Compound & Space group & System & experimental value & Method & Remark & Result \\
\hline
LiRbSO$_{4}$ & P6$_{3}$ & - & - & GGA-PBE & - & lowest optical-branch frequency at the BZ center (negative for an imaginary mode) 61.91 1/cm; ε$_{∞}$ (isotropic average) 2.252; static refractive index n(0) averaged over directions 1.501; birefringence n$_{∥}$ − n$_{⊥}$ relative to the optic axis 0.000 \\
vacancy-ordered double perovskite PdCs$_{2}$I$_{6}$ & - & - & - & GGA-PBEsol & doubtful & second-order elastic constant C$_{11}$ 12.55 GPa; second-order elastic constant C$_{12}$ 12.91 GPa; second-order elastic constant C$_{44}$ 8.42 GPa; arithmetic mean of the Voigt and Reuss shear moduli 3.14 GPa \\
CuLi$_{2}$KS$_{2}$ & P$\bar{6}$m2 & - & - & PET-OMat-S (machine-learned potential) & - & lowest optical-branch frequency at the BZ center (negative for an imaginary mode) -161.0 1/cm \\
TiSi$_{3}$Ge$_{4}$ & P$\bar{4}$3m & - & - & GGA-PBE & - & bulk modulus 67 GPa \\
ordered Sr$_{0.5}$Ca$_{0.5}$O & R$\bar{3}$m & - & - & rigid-ion Morse (force field) & without LO-TO splitting & highest phonon wavenumber at q = 0 (without LO–TO splitting) 509 1/cm \\
layered perovskite Sr2MoO4 & I4/mmm & at 12 GPa & - & GGA-PBEsol & - & average volume per atom 12.9 Å^3/atom \\
ordered PbSe$_{0.875}$Te$_{0.125}$ & C2/m & -2% biaxial strain in the (100) plane & - & GFN1-xTB (tight binding) & - & average volume per atom 26.1 Å^3/atom \\
rock-salt BaS & Fm$\bar{3}$m & - & - & MACE-MPA-0+D3(BJ) (machine-learned potential) & - & polycrystalline P-wave velocity 4.348 km/s; speed of sound (shear waves, polycrystal) 2.490 km/s; θ$_{D}$ from the mean sound velocity 257.4 K \\
Zr$_{2}$PbSrO$_{6}$ & Pmm2 & - & - & GGA-PBE & doubtful & m$_{h}$* (harmonic average over directions) 1.849 m₀ \\
HgPbSe$_{2}$ & - & isolated sheet, +1.5% biaxial strain in its plane & - & GGA-PBEsol & doubtful: the gap is so narrow that the bands may be inverted & electron band mass 0.04 m₀ \\
MnNa$_{2}$Cl$_{4}$ & Pbam & +3% uniaxial strain along [001] & - & GGA-PBE & doubtful & electron band mass 3.05 m₀ \\
Au & - & - & shear modulus = 29 GPa, Young's modulus = 78 GPa (isotropic), C11 = 186 GPa (fcc), C12 = 157 GPa (fcc) & r²SCAN & - & mean density of states in a window of roughly ±0.2 eV centred on E$_{F}$ 0.271 states/eV per atom; ⟨v$_{F}$⟩ 14.22 10⁵ m/s; arithmetic mean of the Voigt and Reuss shear moduli 18.77 GPa; modulus of elasticity (Hill average) 54.12 GPa; second-order elastic constant C$_{11}$ 170.0 GPa; second-order elastic constant C$_{12}$ 147.7 GPa \\
LiAsSe2 & C2/m & - & LiAsSe2 (Cc): volume = 21.74 Å³/atom (100 K, diffraction) & PET-OMAD-S (machine-learned potential) & - & average volume per atom 20.7 Å^3/atom \\
ordered Sn$_{0.75}$Si$_{0.25}$O$_{2}$ & P2/m & - & - & GGA-PBEsol & - & m$_{h}$* (harmonic average over directions) 1.551 m₀ \\
ordered SnS$_{0.25}$Se$_{0.75}$ & Pmmm & - & - & GGA-PBE & - & E$_{f}$ -0.42 eV per atom \\
CrMoS$_{4}$ & P$\bar{6}$m2 & +2.4% biaxial strain in the (0001) plane, other dimensions held & - & LDA & - & lowest optical-branch frequency at the BZ center (negative for an imaginary mode) 37.65 1/cm \\